First-principles data

DFT (LDA) run on trigonal PtSnSe4 (P-3m1, #164) finished: DOS within ~0.4 eV of E_F = 0.218 states/eV per atom
PBE+D3 run on SrZn2Ag (P4/mmm), (110) surface, 9.7 Å film (remark: doubtful: it includes the strain energy of another functional's geometry) finished: surface energy = 0.71 J m-2
SevenNet-l3i5 (machine-learned potential) run on cubic NiK2F6 (Fm-3m, #225) finished: average volume per atom = 15.5 A^3/atom
DFT (r2SCAN) run on orthorhombic PdHfSi (Pnma, #62) finished: average volume per atom = 16.0 A^3/atom [experiment: volume = 16.05 Å³/atom (diffraction)]
MACE-MPA-0+D3(BJ) (machine-learned potential) run on monoclinic AlGa3In2Sb6 (Cm, #8) finished: average volume per atom = 30.5 A^3/atom
DFT (PBEsol) run on AlNi, thin (110)-oriented layer, about 10 Å thick, with iron in place of the outermost aluminum finished: net spin moment = 0.69 μB/atom
PET-OMAD-S (machine-learned potential) run on orthorhombic NiSi (Pmmn, #59), (001) facet, 14.0 Å thick film finished: surface energy = 1.93 J m-2
DFT (PBEsol) run on cubic ReCs2Cl6 (Fm-3m, #225), Te-for-Cl substitution, 1/24 substitution finished: length of lattice vector a = 10.25 Å, mean dopant–nearest-neighbour distance = 2.511 Å, ΔV/V (per-atom volumes) = 0.946 %
MACE-MPA-0 (machine-learned potential) run on orthorhombic TiSi2O6 (C222, #21), neutral Ti vacancy, pure-element reservoirs, 36-atom supercell finished: formation energy = 16.63 eV
PET-OMat-S (machine-learned potential) run on monoclinic Mo3W2 (C2/m, #12), (100) facet, 3.5 Å thick film finished: surface energy = 3.07 J m-2
DFT (LDA) run on Ga7PAs4Sb2 (Cm), neutral As-on-Ga antisite (site 5 of 7), 42-atom cell, from the pure elements (remark: doubtful: it includes the strain energy of another functional's geometry) finished: formation energy = 1.92 eV
DFT (PBE) run on tetragonal MnMgTe2 (P-4m2, #115) finished: maximum local spin moment = 4.167 μ_B